Computed values

Crystal  Symmetry  measured  Functional  Remark  Volume [Å³/atom]
Zn<sub>4</sub>SO<sub>3</sub>  P-43m  -  PET-OMAD-S+D3(BJ) (machine-learned potential)  -  13.1
ordered Na<sub>0.5</sub>Li<sub>0.5</sub>NbO<sub>3</sub>  R3  -  AM05  -  11.5
L10 AuPd  -  -  WC  -  16.0
ordered BaSe<sub>1.5</sub>S<sub>0.5</sub>  Pc  -  WC  -  31.3
SnInAg  Cm  -  DFT-PBE  -  23.7
ordered LiAl<sub>0.75</sub>Ga<sub>0.25</sub>O<sub>2</sub>  C2  -  DFT-PBE  -  10.9
antifluorite dilithium telluride  -  volume 22.93 Å³/atom (diffraction)  SevenNet-0 (machine-learned potential)  -  22.9
L12 GaFe<sub>3</sub>  -  volume 12.67 Å³/atom (diffraction)  DFT-PBEsol  -  11.6
AlGaInAs<sub>3</sub>  P3m1  -  MACE-MPA-0 (machine-learned potential)  -  25.4
MgPb  C2/m  -  DFT-PBE  -  26.7
1T-titanium(IV) selenide  -  volume 21.60 Å³/atom (diffraction)  PBE+D3(BJ)  -  20.5
zinc-blende SiGe  F-43m  -  PET-OMAD-S (machine-learned potential)  -  21.2
ordered Cd<sub>0.5</sub>Mg<sub>0.5</sub>MoO<sub>4</sub>  P2  -  DFT-PBE  -  12.1
HfTaO4  P4/mmm  -  DFT-PBEsol  -  10.3
BiY<sub>3</sub>Se<sub>4</sub>  Pm-3m  -  DFT-PBEsol  -  24.6
ordered GaAl<sub>0.5</sub>In<sub>0.5</sub>O<sub>3</sub>  R3  -  PBE+D3  -  10.4
CuCoSi<sub>2</sub>  Pmn2<sub>1</sub>  -  SevenNet-0 (machine-learned potential)  doubtful: it relaxed to a cell whose proportions differ from the given one's by over 8%  12.6
AsI<sub>3</sub> (arsenous iodide)  R-3  volume 40.19 Å³/atom (diffraction)  MACE-MPA-0+D3(BJ) (machine-learned potential)  -  35.6
PdK<sub>2</sub>H<sub>4</sub>  I4/mmm  -  DFT-PBEsol  -  17.9
CuPt-ordered GaAlAs2  R3m  -  PET-OMAD-S (machine-learned potential)  -  22.8
Pt<sub>4</sub>O<sub>4</sub>Se<sub>3</sub>S  P3m1  -  rVV10  -  15.6
Se (elemental selenium)  P3<sub>1</sub>21  volume 27.26 Å³/atom (diffraction)  PBE+D3(BJ)  -  24.2
In2Ga3AlAs3P3  P1  -  GFN1-xTB (tight binding)  -  23.5
Cd2SSe  P3m1  -  Stillinger-Weber (force field)  -  26.2